DFT results

Calculations on Rb2LaBiS4 (space group P2/m) (at 1 GPa) with RS-DDH yield a calculated bandgap energy of 2.94 eV.
With DFT-HSE06, we obtain for LaMoSbO6 (space group P312) a calculated bandgap energy of 1.49 eV.
Calculations on La2Ni4GaAl3 (space group P-4m2) with DFT-PBEsol yield a calculated bandgap energy of 0.00 eV.
With HISS, we obtain for CaSiS3 (space group Pm-3m) a calculated bandgap energy of 0.00 eV.
With r²SCAN+rVV10, we obtain for MgCd2SnS4 (space group Imm2) a calculated bandgap energy of 0.18 eV.
With r²SCAN0, we obtain for SiGe (space group Pmma) a calculated bandgap energy of 1.62 eV. Experiment gives Si0.5Ge0.5 (alloy, amorphous) an optical gap of 1.43 eV (film, hydrogenated a-Si,Ge:H, about 50 at.% Ge, magnetron sputtered, Tauc plot).
With rSCAN, we obtain for Ti2Si2CrC5 (space group P3m1) a calculated bandgap energy of 0.46 eV.
Calculations on WCu3 (space group Fm-3m) with DFT-PBEsol yield a calculated bandgap energy of 0.00 eV.
With PBEsol+DMFT, we obtain for 1T-manganese ditelluride (space group P-3m1) a calculated bandgap energy of 0.00 eV.
Calculations on LuPdAl (space group Pnma) (+3% uniaxial strain along [001]) with BEEF-vdW yield a calculated bandgap energy of 0.00 eV.
Calculations on Ge2Si3 (space group Imma) (+2% biaxial strain in the (010) plane, other dimensions held) with LAK yield a calculated bandgap energy of 0.96 eV.
With DFT (LDA), we obtain for C16H12N8Se2 (space group P-1) (at 4.5 GPa) a calculated bandgap energy of 1.74 eV.
Calculations on MgAl2Te4 (space group Ama2) with DFT-HSE06 yield a calculated bandgap energy of 1.73 eV.
Calculations on La5Sn4 (space group C2/m) with HISS yield a calculated bandgap energy of 0.00 eV.
With r²SCAN+D3(BJ), we obtain for LiGaSe2 (space group Ibam) a calculated bandgap energy of 2.03 eV. Measurements on LiGaSe2 (Pna21) find a band gap of 3.3 eV (powder, diffuse reflectance).
With revM11, we obtain for Cu2HgSiSeS2Te (space group Cm) (+3% uniaxial strain along [001]) a calculated bandgap energy of 5.74 eV.
With DD-RSH-CAM, we obtain for SbNS2Cl6 (space group Immm) (at 6 GPa) a calculated bandgap energy of 2.81 eV.
Calculations on CsRbHgTe (space group P-43m) with LAK yield a calculated bandgap energy of 2.25 eV.
Calculations on BaIr2Ga5 (space group Immm) (+1.5% shear strain between [001] and [100]) with DFT-HSE06 yield a calculated bandgap energy of 0.00 eV.
With DFT-HSE06, we obtain for Cr2TaWN4 (space group P3m1) a calculated bandgap energy of 0.00 eV.
With DFT-HSE06, we obtain for zinc tungsten oxide (space group P2/c) a calculated bandgap energy of 4.46 eV.
With DFT-HSE06, we obtain for Sr2Pd4ZnSi3 (space group P-4m2) a calculated bandgap energy of 0.00 eV.
Calculations on GaAl2PAs2 (space group Imm2) (-2% biaxial strain in the (100) plane) with PBE0@PBE yield a calculated bandgap energy of 2.45 eV.
Calculations on In4GaN5 (space group I-4) with HISS yield a calculated bandgap energy of 1.69 eV. When Ga0.2In0.8N (alloy, P63mc) is measured, the band gap is 0.98 eV (film, 10 K, photoluminescence).